DFT results

The (100) surface of ZnSiO$_{3}$ (zinc metasilicate) (C2/m, No. 12) (11.8 Å film) was studied in HSE06@PBE, where its calculated minimum direct band gap equals 3.312 eV.

Within DFT-PBEsol, ordered Hf$_{0.5}$Ti$_{0.5}$O$_{2}$ (C2/m, No. 12) is found to have a lattice parameter along the a axis of 10.81 Å, a cell length b of 3.914 Å, a lattice constant c of 7.688 Å, a mass density of 6.331 g/cm³, a mean nearest-neighbour (NN) spacing of 1.944 Å and a lattice angle β of the conventional cell of 110.6 degrees. In experiments on Hf0.5Ti0.5O2 (Pbcn), the density is 7.21 g/cm³.

The (11-20) surface of Li2Zn (R3m) (7.1 Å film) was studied in PBE+D4, where its electron work function equals 3.04 eV.

Within r2SCAN+D3(BJ), NaCuCl$_{2}$(11$\bar{2}$0) (P3m1, No. 156) (4.1 Å film) is found to have a calculated VBM–CBM gap of 2.48 eV.

Within SCAN, zinc-blende cadmium sulphide(110) (F$\bar{4}$3m, No. 216) (10.3 Å film) (remark: doubtful: it includes the strain energy of another functional's geometry) is found to have a γ$_{surf}$ of 0.47 J/m2.

The point defect Pb$_{In}$ in TlIn (R$\bar{3}$m, No. 166) (1 in 16) was studied in DFT-PBE, where its lattice parameter along the a axis equals 3.470 Å, its lattice constant c equals 17.04 Å, its average nearest-neighbor distance at the 12-coordinate dopant site equals 3.494 Å and its relative variation of the volume per atom equals 0.345 %.

A (110)-oriented surface of CeHfN2 (P4/mmm) (4.8 Å slab) was studied in DFT-PBEsol, where its electron work function equals 2.46 eV.

Within rigid-ion Morse (force field), the (100) surface of α-PbO2-type SnO2 (Pbcn) (9.5 Å film) is found to have a γ$_{surf}$ of 2.64 J/m2.

rutile hafnia(110) (3.5 Å film) was studied in r2SCAN+rVV10, where its γ$_{surf}$ equals 2.45 J/m2.

Within DFT-PBEsol, ordered Hf$_{0.5}$Ti$_{0.5}$Si (Pmc2$_{1}$, No. 26) is found to have a density of states within about 0.4 eV of the Fermi energy of 0.351 states/eV per atom.

Within LAK, the neutral point defect C$_{N}$ in Hf$_{2}$Zr$_{2}$C$_{3}$N (R3m, No. 160) (32-atom cell) is found to have a density of states within about 0.4 eV of the Fermi energy of 0.128 states/eV per atom.

Within DFT-PBEsol, PdPb$_{2}$ (I4/mcm, No. 140) is found to have a volume of 22.9 Å^3/atom. Experimentally, PdPb2 (I4/mcm) has a volume of 22.95 Å³/atom (diffraction).

The point defect As$_{S}$ (3-fold site) in Ge$_{3}$C$_{2}$S$_{2}$ (P3, No. 143) (1 in 8) was studied in DFT-r2SCAN, where its lattice parameter along the a axis equals 9.770 Å, its lattice constant c equals 3.301 Å, its average nearest-neighbor distance at the 3-coordinate dopant site equals 2.377 Å and its relative variation of the volume per atom equals -0.060 %.

Within SevenNet-l3i5 (machine-learned potential), the (001) surface of γ-SnF2 (P41212) (8.2 Å film) is found to have a γ$_{surf}$ of 0.05 J/m2.

KNi$_{2}$Se$_{2}$(100) (I4/mmm, No. 139) (7.7 Å film) was studied in WC, where its calculated VBM–CBM gap equals 0.00 eV. When bulk KNi2Se2 (I4/mmm) is measured, the band gap is 0 eV (metallic, no gap).

The point defect As$_{Sn}$ (site 4 of 6) in ordered Si$_{0.5}$Sn$_{0.5}$ (P3m1, No. 156) (1 in 18) was studied in revPBE (remark: doubtful), where its density of states within about 0.4 eV of the Fermi energy equals 0.183 states/eV per atom.

Within PBE+D3(BJ), In$_{2}$AlSb$_{2}$As(11$\bar{2}$0) (P3m1, No. 156) (11.1 Å film) is found to have an EA of 4.03 eV.

Within DFT-r2SCAN, ReFe$_{3}$(0001) (P6$_{3}$/mmc, No. 194) (6.0 Å film) (remark: doubtful) is found to have a γ$_{surf}$ of 3.29 J/m2.

Within DFT-PBE, chalcopyrite copper indium sulfide (I$\bar{4}$2d, No. 122) is found to have a volume of 21.9 Å^3/atom. In experiments on it, the volume is 21.04 Å³/atom (diffraction).

Ce$_{2}$Ni$_{5}$Cu$_{5}$ (Amm2, No. 38) was studied in DFT-PBE, where its mass density equals 8.501 g/cm³, its mean nearest-neighbour (NN) spacing equals 2.531 Å, its lattice parameter along the a axis equals 8.147 Å, its cell length b equals 4.950 Å, its lattice constant c equals 8.636 Å and its average distance d$_{avg}$ from Ce to the 18 nearest atoms equals 3.098 Å.

Within DFT-r2SCAN, a sheet of SnGeTe3Se is found to have a density of states within about 0.4 eV of the Fermi energy of 0.425 states/eV per atom and an E$_{mix}$ (reference: SnGeSe$_{4}$ and SnGeTe$_{4}$ sheets of the same type) of 24.10 meV atom⁻¹.

Within optB88-vdW, the (001) surface of KH (potassium hydride) (Fm$\bar{3}$m, No. 225) (5.6 Å film) is found to have a γ$_{surf}$ of 0.25 J/m2.

Within DFT-PBEsol, LaScTa2O8 (C2) is found to have a conduction-band effective mass of 1.34 m_e.

L11 PtAg(10$\bar{1}$0) (4.1 Å film) was studied in DFT-PBE (remark: doubtful), where its density of states within about 0.2 eV of the Fermi energy equals 0.722 states/eV per atom.

The neutral point defect Vac$_{Hf}$ in rock-salt hafnium mononitride (Fm$\bar{3}$m, No. 225) (32-atom cell, N-rich) was studied in PW91 (remark: doubtful: it includes the strain energy of another functional's geometry), where its E$_{f}$ equals -1.87 eV.

ordered In$_{0.5}$Ga$_{0.5}$Se (P4/mmm, No. 123) was studied in rSCAN, where its density of states within about 0.4 eV of the Fermi energy equals 0.372 states/eV per atom.

CrB-type calcium monosilicide was studied in MACE-MPA-0 (machine-learned potential), where its ΔH$_{f}$ equals -0.55 eV atom⁻¹. When CaSi (Cmcm) is measured, the formation enthalpy is -99.21 kJ/mol (powder, 298 K, Knudsen effusion mass spectrometry and microbalance).

Within PBE+rVV10L, a freestanding sheet of WS$_{3}$ (tungsten trisulphide) (P4/ncc, No. 130) (1 layer) is found to have a calculated minimum direct band gap of 1.142 eV.

Within optB88-vdW, orthorhombic ruthenium diboride(100) (7.1 Å film) (remark: doubtful: it includes the strain energy of another functional's geometry) is found to have a γ$_{surf}$ of 2.78 J/m2.

The (100) surface of In3PAsSb (Imm2) (10.9 Å film) was studied in DFT-r2SCAN, where its ionization potential equals 4.86 eV.

Within DFT (LDA), a neutral In-on-Sb antisite in SbIn2As3 (P-6m2) (24-atom cell) is found to have a density of states within about 0.4 eV of the Fermi energy of 0.397 states/eV per atom.

The point defect Hf$_{Zr}$ (6-fold site) in Ba$_{2}$Zr$_{7}$O$_{16}$ (R$\bar{3}$, No. 148) (1 in 7) was studied in DFT-PBEsol, where its lattice parameter along the a axis equals 6.448 Å, its lattice constant c equals 27.05 Å, its average nearest-neighbor distance at the 6-coordinate dopant site equals 2.089 Å and its relative variation of the volume per atom equals -0.426 %.